Computed values

According to GLLB-SC, ordered GeS$_{0.25}$Se$_{0.75}$ [#6] has a computed band gap of 1.39 eV. In the lab, GeS0.25Se0.75 (alloy, Pnma) shows a band gap of 1.27 eV (nanostructure, diffuse reflectance). At the HSE06@PBE level, alpha-SnSe [#62] (+3.6% shear strain between [001] and [100]) (remark: doubtful: the step to a band edge, which was taken from another method's bands, may not hold here) shows a computed band gap of 1.19 eV. Experimentally, unstrained SnSe (orthorhombic GeS type, Pnma) has a band gap of 0.9 eV. At the mBJ level, stannite Cu$_{2}$MgSnSe$_{4}$ shows a computed band gap of 0.46 eV. According to PBEsol, ordered Ta$_{0.375}$Nb$_{0.625}$N [#156] (-3% biaxial strain in the (0001) plane) has a computed band gap of 0.00 eV. At the rSCAN level, CuAu-ordered Ga$_{0.5}$Al$_{0.5}$As [#115] shows a computed band gap of 1.45 eV. At the SCAN level, ordered MgZr$_{0.5}$Ti$_{0.5}$O$_{3}$ [#123] (at 5 GPa, started as P4/mmm) shows a computed band gap of 1.76 eV. According to LDA, ordered Ge$_{0.75}$Si$_{0.25}$O$_{2}$ [#71] (-3.6% uniaxial strain along [100], other dimensions held) has a computed band gap of 3.36 eV. According to HSE06, Pb2MnHgO4 [P4/mmm] has a computed band gap of 1.31 eV. At the HSE06@PBE level, ordered Na$_{0.5}$Li$_{0.5}$BiO$_{3}$ [#146] shows a computed band gap of 1.58 eV. At the r²SCAN+rVV10 level, Hf$_{3}$Pb$_{3}$C$_{4}$Ge$_{2}$ [#156] shows a computed band gap of 0.00 eV. According to PBE, FeCoNi2B4 [Pm] (-1.2% uniaxial strain along [100]) has a computed band gap of 0.00 eV. According to PBEsol, Ga$_{3}$P$_{2}$As [#156] (+1.6% biaxial strain in the (0001) plane, other dimensions held) has a computed band gap of 0.98 eV. According to PBE0@PBE, AlBNAs [#187] has a computed band gap of 1.56 eV. At the PBEsol level, Ti$_{2}$W$_{3}$Cu [#5] (at 6 GPa) shows a computed band gap of 0.00 eV. At the HSE03 level, Ge$_{2}$In$_{2}$STe$_{4}$ [#8] shows a computed band gap of 0.20 eV. According to r2SCAN, ordered GaTe$_{0.5}$Se$_{0.5}$ [#160] (-2% biaxial strain in the (0001) plane) has a computed band gap of 0.83 eV. As measured, GaTe0.5Se0.5 (alloy, monoclinic, C2/m) has a band gap of 1.8 eV (nanostructure, photoluminescence).